Calculations on the (0001) hcp copper surface (d_slab = 4.1 Å) with MS2 (remark: doubtful: it includes the strain energy of another functional's geometry) yield a γ_surf of 1.65 J/m^2. As measured, Cu (Fm-3m) has a mean surface energy of 1.73 J/m² (at high temperature, in vacuum or inert gas, zero creep).
Calculations on the (101̄0) wurtzite zinc monoselenide surface (d_slab = 10.4 Å) with HSE06@PBE yield a calculated smallest direct gap of 2.713 eV. Experiment gives bulk ZnSe (wurtzite, P63mc) a band gap of 2.83 eV (300 K, direct).
With DFT (LDA), we obtain for Sn₃Si₂Ge₁₁ [Pm] an average volume per atom of 23.5 Å³ per atom.
Calculations on neutral V_Al (6-fold site) in Pt₂Al₃ [P3̄m1] (supercell size: 30 atoms) with DFT-r2SCAN yield a mean radial displacement of the defect's first coordination shell (positive outward) of -0.036 angstrom and a max. displacement of host atoms of 0.043 angstrom.
Calculations on Mg₂Co [P6₂22] with DFT-PBEsol yield a formation energy of 0.07 eV/atom.
Calculations on the (100) zirconium orthogermanate surface [I4̄m2] (d_slab = 7.7 Å) with DFT-PBE yield a ⟨d_NN⟩ of 1.881 angstrom, a separation of the film's two opposite outermost atomic planes of 6.223 angstrom and a minimum nearest-neighbour distance of 1.775 angstrom.
Calculations on the (100) In₂AlN₃ surface [Cmc2₁] (d_slab = 10.2 Å) with SevenNet-l3i5 (machine-learned potential) yield a γ_surf of 1.31 J/m^2.
Calculations on the (100) MoGeSi surface [I4mm] (d_slab = 6.5 Å) with SevenNet-0 (machine-learned potential) yield a γ_surf of 1.28 J/m^2.
With DFT (LDA), we obtain for a neutral Sb-on-Te antisite (site 2 of 6) in a sheet of BiSb3Te6 (20-atom cell, from the pure elements) (remark: doubtful: it includes the strain energy of another functional's geometry) a formation energy E_f of 0.86 eV.
With DFT-PBE, we obtain for In₂GaSb₃ [Imm2] a unit-cell parameter a of 4.592 angstrom, a b of 13.77 angstrom, a c of 6.497 angstrom, a ρ_calc of 5.371 g/cm^3, a ⟨d_NN⟩ of 2.755 angstrom and a minimum nearest-neighbour distance of 2.695 angstrom.
With DFT-PBEsol, we obtain for YInGaAlN4 [Cm] a ⟨ε_∞⟩ of 6.703 and a long-wavelength index of refraction (isotropic average) of 2.589.
Calculations on neutral Li_Hf in Li₂HfMoO₆ [R3] (supercell size: 40 atoms) with DFT-PBEsol yield a mean radial displacement of the defect's first coordination shell (positive outward) of 0.098 angstrom and a max. displacement of host atoms of 0.260 angstrom.
Calculations on neutral V_Mg in Mg₃ZnO₄ [Pm3̄m] (32-atom simulation cell, with respect to the elemental phases) with DFT-r2SCAN yield a formation energy E_f of 8.12 eV.
With DFT-PBEsol, we obtain for the (101̄1) dimolybdenum nitride surface [R3̄m] (d_slab = 7.4 Å) a γ_surf of 2.56 J/m^2.
Calculations on Ta_Zr in ZrPtGe [F4̄3m] (1/8 substitution) with DFT-PBEsol yield a substitutional energy of 2.32 eV.
With PBEsol+D3, we obtain for the (112̄0) MgZnNF surface [P6̄m2] (d_slab = 3.5 Å) a calculated band gap of 2.43 eV.
With DFT-PBEsol, we obtain for Zn_Co (next to 8 Co and 4 Ir) in IrCo₃ [Cmmm] (dopant: Zn, 16.7%) a unit-cell parameter a of 5.094 angstrom, a b of 7.130 angstrom, a c of 2.590 angstrom, an average nearest-neighbor distance at the 12-coordinate dopant site of 2.553 angstrom and a lattice volume change on a per-atom basis of 2.484 %.
With DFT-PBEsol, we obtain for Cs₂LiGaHF₅ [Cm] (remark: doubtful) an orientationally averaged effective hole mass (harmonic average) of 7.550 m_e.
Calculations on neutral V_Rh in CuAl2-type Zr₂Rh (24-atom simulation cell, Rh-rich chemical potentials) with DFT-r2SCAN yield a formation energy E_f of 3.06 eV.
Calculations on PbCdTe₂ [R3̄m] with optB86b-vdW yield an average DOS within approximately ±0.4 eV of the Fermi level of 0.159 states/eV per atom.
Calculations on the (112̄0) Cd₂SeTe surface [P3m1] (d_slab = 4.4 Å) with DFT-PBE (remark: doubtful: it includes the strain energy of another functional's geometry) yield a γ_surf of 0.16 J/m^2.
Calculations on neutral V_Al (next to 8 Al, 3 Nb and 1 Ta) in TaNbAl₆ [C2/m] (24-atom simulation cell, with respect to the elemental phases) with DFT-PBE yield a formation energy E_f of 2.65 eV.
Calculations on the (0001) β-trisilicon tetranitride surface (d_slab = 5.9 Å) with PBE+D3(BJ) yield a calculated smallest direct gap of 2.591 eV. Experimentally, bulk Si3N4 (cubic spinel, Fd-3m) has a band gap of 4.8 eV (powder, soft X-ray absorption and emission spectroscopy).
With RPBE, we obtain for the (001) surface of TaSi2 [I4/mmm] (12.2 Å film) an average DOS within approximately ±0.2 eV of the Fermi level of 0.332 states/eV per atom.